Calculated properties

ScBiO<sub>2</sub>Te (I4mm), cell parameters taken from ScBiO<sub>2</sub>Se
functional: MACE-MPA-0+D3(BJ) (machine-learned potential)
remark: without LO-TO splitting
highest phonon wavenumber at q = 0 (without LO–TO splitting): 508 cm^-1

NbWS<sub>4</sub> (P-6m2), (0001)-plane biaxial strain: -0.8%
functional: GFN1-xTB (tight binding)
volume: 16.6 Å3/atom

NbVAsP (Imm2)
functional: PET-OMat-S (machine-learned potential)
G<sub>VRH</sub>: 89.49 GPa
polycrystalline Young's modulus (Hill): 225.4 GPa
ν<sub>H</sub>: 0.259
aggregate compressional wave velocity V<sub>P</sub>: 6.474 km/s
polycrystalline shear wave velocity: 3.691 km/s
Debye temperature Θ<sub>D</sub> from the average sound velocity: 486.9 K

Y3CoB7 (Cmcm)
functional: PBE
largest local magnetic moment (spin contribution): 0.000 Bohr magnetons

B<sub>4</sub>NPAs<sub>2</sub> (R3m)
functional: PBEsol
volume: 11.2 Å3/atom

B<sub>2</sub>NP (P-6m2)
functional: r2SCAN
hole effective mass (harmonic mean over directions): 0.129 m_e

Sr2NiTeO6 (P4/mbm)
functional: r2SCAN
theoretical band gap: 0.00 eV
experiment: Sr2NiTeO6 (C2/m): band gap 3.97 eV (powder, diffuse reflectance)

ReAg<sub>2</sub>Cl<sub>6</sub> (R-3)
functional: LDA
remark: not the ground state; doubtful: it includes the strain energy of another functional's geometry
E<sub>form</sub>: -0.63 eV per atom